In the lab, BCs3S3 (P21/c) shows a volume of 33.02 Å³/atom (diffraction). We ran r²SCAN+D3(BJ) on BCs<sub>3</sub>S<sub>3</sub> (P6<sub>3</sub>/m) and found that its volume is 51 A^3/atom. Experimentally, FeTi (Pm-3m) has a volume of 13.18 Å³/atom (diffraction). We ran PBEsol on FeTi (Cmmm) and found that its volume is 13 A^3/atom. When GaMoPd (P-6m2) is calculated with SG4, the formation enthalpy is -0.1 eV per atom. We ran PBEsol on Lu3ScS8 (P1) and found that its softest optical mode frequency at q = 0 (negative if unstable) is 61.12 cm⁻¹, its mean high-frequency relative permittivity is 8.084 and its isotropically averaged refractive index n(λ → ∞) is 2.843. We ran PBEsol on KNa<sub>2</sub>RbS<sub>3</sub>SeZr (Cm) and found that its bulk modulus K is 13 GPa. We ran optPBE-vdW on ordered In<sub>0.75</sub>Ga<sub>0.25</sub> (Pm-3m) and found that its bulk modulus K is 32 GPa. We ran evGW@r²SCAN on CsRb<sub>2</sub>TaTe<sub>4</sub> (I-42m) and found that its calculated smallest direct gap is 3.318 eV. Measurements on unstrained NbNi3 (I4/mmm) find a volume of 12.14 Å³/atom (diffraction). When gamma''-NbNi3 (I4/mmm) (+2% uniaxial strain along [001]) is calculated with PET-OMat-S (machine-learned potential), the volume is 12 A^3/atom. When Au4SnSiBi4 (Pm) is calculated with r²SCAN, the formation enthalpy is 0.1 eV per atom. We ran HSE06 on AlAs<sub>2</sub>Ga<sub>2</sub>P (I-4m2) (+1% uniaxial strain parallel to [100]) and found that its calculated band gap is 2.1 eV. We ran HSE06 on CCdNb<sub>2</sub> (P6<sub>3</sub>/mmc) and found that its calculated band gap is 0.0 eV. When CsRbSeF6 (P3m1) is calculated with HSE06 (remark: doubtful), the hole effective mass (harmonic mean over directions) is 4.115 m_e. When Fr2KIBr2 (C2/m) is calculated with r²SCAN, the mean high-frequency relative permittivity is 2.604 and the isotropically averaged refractive index n(λ → ∞) is 1.614. We ran AK13 on Cd<sub>7</sub>S<sub>4</sub>Se<sub>3</sub> (R3m) and found that its electron band mass is 0.24 m_e. When PbS<sub>3</sub>Sn<sub>2</sub> (P-3m1) is calculated with r²SCAN, the softest optical mode frequency at q = 0 (negative if unstable) is -63.50 cm⁻¹. We ran r²SCAN on PbSSeSn (R3m) (remark: doubtful: the gap is so narrow that the bands may be inverted) and found that its electron band mass is 0.20 m_e. When 2H-tungsten ditelluride (P6<sub>3</sub>/mmc) (-1% uniaxial strain parallel to [0001]) is calculated with rev-vdW-DF2 (remark: without LO-TO splitting), the maximum zone-center phonon frequency (no LO-TO splitting) is 240 cm⁻¹. We ran OFR2 on LiFeZrSnO6 (R3) (remark: not the ground state; doubtful: the cell isn't fully relaxed) and found that its hole effective mass (harmonic mean over directions) is 2.544 m_e, its maximum atom-resolved spin moment is 4.003 μB and its energy relative to the composition-weighted average of LiFeSn<sub>2</sub>O<sub>6</sub> and LiFeZr<sub>2</sub>O<sub>6</sub> in their R3 forms is 21.79 meV atom⁻¹. We ran optB88-vdW on ScRuCo2C (P4/mmm) (-2% biaxial strain in the (001) plane) and found that its magnetic moment is 0.2 Bohr magnetons per atom. We ran HSE12s on Ag<sub>2</sub>CdS<sub>4</sub>Sn (Pm) ([100] axis strained by +4.5%, remaining dimensions unchanged) and found that its calculated smallest direct gap is 0.576 eV. When MgSe<sub>2</sub>Sr (R-3m) ((0001) plane strained biaxially by +0.5%) is calculated with PBEsol on HSE06 bands + spin-orbit coupling, the 300 K electron mobility averaged over x, y and z is 153.2 cm² V⁻¹ s⁻¹, the 300 K electron mobility averaged within the strain plane is 152.9 cm² V⁻¹ s⁻¹, the cross-plane electron mobility (normal to the strained plane, 300 K) is 153.8 cm² V⁻¹ s⁻¹, the μ<sub>h</sub> (300 K, directional average) is 41.73 cm² V⁻¹ s⁻¹, the 300 K average hole mobility in the plane of the applied strain is 28.37 cm² V⁻¹ s⁻¹ and the p-type carrier mobility at room temperature, perpendicular to the plane of applied strain is 68.46 cm² V⁻¹ s⁻¹. When AsCd<sub>4</sub>I<sub>2</sub>Sb (I-4) is calculated with r²SCAN, the electron band mass is 0.11 m_e. When Al<sub>3</sub>Cd<sub>2</sub>InO<sub>8</sub> (R-3m) is calculated with HSE06, the calculated band gap is 3.6 eV. We ran HSE06 on AlAs<sub>3</sub>GaIn (Cm) and found that its electron band mass is 0.07 m_e.